First-principles data

When rhombohedral Hf<sub>2</sub>Zr<sub>3</sub>C<sub>5</sub> [R-3m] ((10-10) in-plane biaxial strain of -1%) is calculated with GGA-PBE, the density of states within about 0.2 eV of the Fermi level is 0.148 states/eV per atom, the energy relative to the unstrained cell is 4.327 meV/atom and the mean in-plane stress, positive in tension is -5.297 GPa. When tetragonal Mg<sub>2</sub>HgZnO<sub>4</sub> [P4mm] ([110]–[001] shear strain: +3.6%) is calculated with LDA (remark: doubtful), the density of states within about 0.2 eV of the Fermi level is 0.037 states/eV per atom. When SrTaO3 [Pm-3m] (on the lattice of BaTaO3) is calculated with WC, the density of states within about 0.2 eV of the Fermi level is 0.250 states/eV per atom. When tetragonal In<sub>4</sub>BPAs<sub>4</sub> [I4mm] is calculated with GGA-PBE (remark: doubtful), the density of states within about 0.2 eV of the Fermi level is 0.412 states/eV per atom. We ran LDA on TiWS3Se [P3m1] (+1.5% biaxial strain in the (0001) plane) (remark: doubtful) and found that its density of states within about 0.2 eV of the Fermi level is 0.295 states/eV per atom. When tetragonal ScP<sub>2</sub>S<sub>4</sub>Br [P4/mmm] is calculated with r²SCAN, the density of states within about 0.2 eV of the Fermi level is 0.262 states/eV per atom. We ran GGA-PBEsol on cubic Hg<sub>3</sub>P<sub>2</sub> (mercury(II) phosphide) [Pn-3m] and found that its density of states within about 0.2 eV of the Fermi level is 0.378 states/eV per atom. When tetragonal SrCuZnGe<sub>2</sub> [I-4m2] ((001) in-plane biaxial strain of +1.5%, no out-of-plane cell relaxation) is calculated with GGA-PBEsol, the density of states within about 0.2 eV of the Fermi level is 0.247 states/eV per atom and the energy relative to the unstrained cell is 3.147 meV/atom. We ran r²SCAN on hcp scandium [P6<sub>3</sub>/mmc] (1.5 GPa) and found that its density of states within about 0.2 eV of the Fermi level is 1.874 states/eV per atom and its mean Fermi velocity is 2.448 10⁵ m/s. When In4ISe2S [Cm] is calculated with SCAN, the density of states within about 0.2 eV of the Fermi level is 0.476 states/eV per atom. When WReSe2Te2 [P3m1] is calculated with LDA (VWN), the density of states within about 0.2 eV of the Fermi level is 0.593 states/eV per atom. When monoclinic NbWS<sub>4</sub> [Cm] ((100) in-plane biaxial strain of +2.4%, no out-of-plane cell relaxation) is calculated with PBE+D3(BJ), the density of states within about 0.2 eV of the Fermi level is 0.429 states/eV per atom, the energy relative to the unstrained cell is 16.08 meV/atom and the mean in-plane stress, positive in tension is 5.957 GPa. We ran r²SCAN+rVV10 on hexagonal Pt<sub>2</sub>Si (diplatinum silicide) [P6<sub>3</sub>/mmc] (8 GPa) and found that its density of states within about 0.2 eV of the Fermi level is 0.383 states/eV per atom. We ran GGA-PBEsol on Co3Mn2S2 [R-3m] (-4.5% biaxial strain in the (0001) plane) and found that its density of states within about 0.2 eV of the Fermi level is 0.773 states/eV per atom, its spin polarisation near the Fermi level is 68.40 %, its largest spin moment on one atom is 3.398 μB, its energy relative to the unstrained cell is 45.31 meV/atom and its mean in-plane stress, positive in tension is -13.95 GPa. We ran optB86b-vdW on ReVS₂Se₂ [#156] (under 1.5 GPa) and found that its density of states within about 0.2 eV of the Fermi level is 0.891 states/eV per atom. When MoReS3Se [P3m1] is calculated with r²SCAN+rVV10, the density of states within about 0.2 eV of the Fermi level is 0.367 states/eV per atom, the spin polarisation near the Fermi level is 61.65 % and the largest spin moment on one atom is 0.754 μB. When cubic Ag<sub>3</sub>Bi [Pm-3m] is calculated with LDA, the density of states within about 0.2 eV of the Fermi level is 0.287 states/eV per atom and the mean Fermi velocity is 11.20 10⁵ m/s. When a 2D slab of TiPtS<sub>2</sub>Te<sub>2</sub> is calculated with GGA-PBE, the density of states within about 0.2 eV of the Fermi level is 0.360 states/eV per atom. We ran GGA-PBEsol on tetragonal CaMnBi<sub>2</sub> [P4/nmm] ((100) in-plane biaxial strain of +2.4%) and found that its density of states within about 0.2 eV of the Fermi level is 0.345 states/eV per atom, its largest spin moment on one atom is 3.676 μB and its mean in-plane stress, positive in tension is 1.369 GPa. Experiment gives unstrained CaMnBi2 (P4/nmm) an ordered moment of 3.68 μB (single crystal, for Mn, 50 K, single-crystal neutron diffraction). We ran SCAN on orthorhombic In<sub>3</sub>AlN<sub>2</sub>As<sub>2</sub> [Cmm2] and found that its density of states within about 0.2 eV of the Fermi level is 0.125 states/eV per atom. We ran r²SCAN on rock-salt hafnium nitride [Fm-3m] and found that its density of states within about 0.2 eV of the Fermi level is 0.291 states/eV per atom and its mean Fermi velocity is 11.26 10⁵ m/s. When tetragonal SrCo<sub>2</sub>As<sub>2</sub> [I4/mmm] is calculated with r²SCAN, the density of states within about 0.2 eV of the Fermi level is 0.515 states/eV per atom, the spin polarisation near the Fermi level is 21.12 % and the largest spin moment on one atom is 0.745 μB. When orthorhombic ScTaGa<sub>2</sub> [Pmmm] is calculated with GGA-PBEsol, the density of states within about 0.2 eV of the Fermi level is 0.617 states/eV per atom and the mean Fermi velocity is 4.221 10⁵ m/s. We ran revPBE on Zr3MoC4 [C2/m] and found that its density of states within about 0.2 eV of the Fermi level is 0.352 states/eV per atom. We ran LDA on a 2D slab of SrSiCS (remark: doubtful) and found that its density of states within about 0.2 eV of the Fermi level is 0.452 states/eV per atom. We ran r²SCAN on monoclinic CoFe [P2<sub>1</sub>/m] and found that its density of states within about 0.2 eV of the Fermi level is 0.560 states/eV per atom, its spin polarisation near the Fermi level is -52.71 % and its largest spin moment on one atom is 2.824 μB. When CoFe (CuZn type, Pm-3m) is measured, the ordered moment is 3 μB (for Fe, ordered state). We ran GGA-PBE on tetragonal Ca<sub>2</sub>TiNbO<sub>6</sub> [P4/mmm] (lattice parameters set to Sr<sub>2</sub>TiNbO<sub>6</sub> values) and found that its density of states within about 0.2 eV of the Fermi level is 0.206 states/eV per atom. We ran revTPSS on trigonal Si<sub>3</sub>CGe<sub>2</sub> [P3m1] and found that its density of states within about 0.2 eV of the Fermi level is 0.140 states/eV per atom. We ran GGA-PBE on tetragonal KIn<sub>2</sub>CP [P4mm] ((110) in-plane biaxial strain of -0.75%) (remark: doubtful) and found that its density of states within about 0.2 eV of the Fermi level is 0.161 states/eV per atom. When tetragonal AgCrF<sub>3</sub> [I4/mcm] (moments aligned ferromagnetically) is calculated with PBE+U, the density of states within about 0.2 eV of the Fermi level is 0.258 states/eV per atom, the spin polarisation near the Fermi level is 76.94 % and the largest spin moment on one atom is 3.493 μB. We ran AM05 on FeSi-type manganese monosilicide (under uniaxial strain of +2% in the [110] direction) and found that its density of states within about 0.2 eV of the Fermi level is 0.746 states/eV per atom, its spin polarisation near the Fermi level is -35.49 % and its largest spin moment on one atom is 0.945 μB. In the lab, unstrained MnSi (B20, P213) shows an ordered moment of 0.4 μB (for Mn, approximate, helical ordered state). We ran r²SCAN on MnCo2Ge [Fm-3m] (on the lattice of MnCo2Si) and found that its density of states within about 0.2 eV of the Fermi level is 0.272 states/eV per atom, its mean Fermi velocity is 5.986 10⁵ m/s, its spin polarisation near the Fermi level is 93.25 % and its largest spin moment on one atom is 3.156 μB. In the lab, unstrained MnCo2Ge (Fm-3m) shows an ordered moment of 3.61 μB (for Mn, spin moment, neutron scattering).